DFT results

- Hf₅TiC₃N₃ (P3m1, no. 156), boron dopant on a nitrogen site (site 2 of 3), 1-in-9 replacement: BEEF-vdW electronic DOS in a window of about ±0.4 eV centered on the Fermi energy 0.238 states/eV per atom
- CmCl₃(0001) (P6₃/m, no. 176), 6.2 Å thick film: r2SCAN maximum local spin moment 6.820 μB
- CuNi₂In (Cmcm, no. 63): TPSS (remark: doubtful: it includes the strain energy of another functional's geometry) excess enthalpy over a mechanical mixture of P63/mmc Cu₃In and P63/mmc Ni₃In -25.19 meV/atom
- Cd₃Hg₂STe₄(112̄0) (R3m, no. 160), 9.0 Å thick film: HSE06 calculated VBM–CBM gap 1.8 eV
- cubic cadmium selenide (F4̄3m, no. 216): r2SCAN volume 29 Å³/atom [experimental value: CdSe (P63mc): volume 28.05 Å³/atom (diffraction)]
- UReB₄(010) (Cmmm, no. 65), 4.6 Å thick film: r2SCAN+SOC (remark: doubtful: it includes the strain energy of another functional's geometry) surface energy σ 2.9 J m⁻²
- PdTeO₃ (P2₁/m, no. 11): r2SCAN+rVV10 enthalpy of formation -0.8 eV per atom
- Ni5Cu6 (C2/m), (001) surface, 10.7 Å film: r2SCAN vacuum work function 4.4 eV
- Rb₂PdH₂ (I4/mmm, no. 139): HSE06 calculated lowest direct band-gap energy E_dir 2.037 eV, m_h* (harmonic average over directions) 1.770 m_0
- Rb₂TeBr₂Cl₂I₂ (C2/m, no. 12): HSE06 enthalpy of formation -1.1 eV per atom
- Bi₃O₄Br (P4/mmm, no. 123), neutral bismuth self-interstitial, 32-atom supercell, referenced to the pure elements: PBEsol defect formation enthalpy ΔH_f 5.0 eV
- Ag (silver), (311) surface plane, 15.9 Å thick film: r2SCAN+SOC electronic DOS in a window of about ±0.2 eV centered on the Fermi energy 0.271 states/eV per atom
- BeZnGe₂As₄(100) (I4̄2m, no. 121), 13.8 Å thick film: WC (remark: doubtful: it includes the strain energy of another functional's geometry) surface energy σ 1.0 J m⁻²
- Ca₃Pd₂As₄ (C2/m, no. 12): r2SCAN+SOC (remark: doubtful) electronic DOS in a window of about ±0.4 eV centered on the Fermi energy 0.323 states/eV per atom
- In₂Al₂P₃As (P3m1, no. 156), silicon dopant on an aluminum site (next to 1 As and 3 P), 1-in-8 replacement: HSE06 calculated HOMO-LUMO gap 0.000 eV
- Hf₂Ta₃Nb₂C₇ (R3̄m, no. 166): SevenNet-0 (machine-learned potential) enthalpy of formation -0.7 eV per atom
- AuCu₅Zn₂ (Pbam, no. 55): r2SCAN electronic DOS in a window of about ±0.4 eV centered on the Fermi energy 0.278 states/eV per atom
- BaPd₂SnSb (P4/nmm, no. 129), neutral tin vacancy defect, 30-atom supercell, referenced to the pure elements: HSE06 (remark: doubtful: it includes the strain energy of another functional's geometry) defect formation enthalpy ΔH_f 1.9 eV
- KCdBiCl₆ (P312, no. 149): r2SCAN+D3(BJ) calculated widest gap in the density of states around E_F 4.419 eV, calculated HOMO-LUMO gap 4.419 eV
- MgAlInSnO₆ (R3, no. 146): LDA enthalpy of formation -2.5 eV per atom
- Hf₂Ge (I4/mcm, no. 140): vdW-DF3-opt1 electronic DOS in a window of about ±0.4 eV centered on the Fermi energy 0.449 states/eV per atom
- Hf₃IrAl₃Si₂(101̄0) (P6̄2m, no. 189), 17.0 Å thick film: PBEsol vacuum work function 3.7 eV
- CaLa2Ag2Al7 (R3m): optB88-vdW calculated VBM–CBM gap 0.0 eV
- NiB (nickel monoboride) (I4₁/amd, no. 141), (110) surface plane, 4.1 Å thick film: PBEsol electronic DOS in a window of about ±0.2 eV centered on the Fermi energy 0.366 states/eV per atom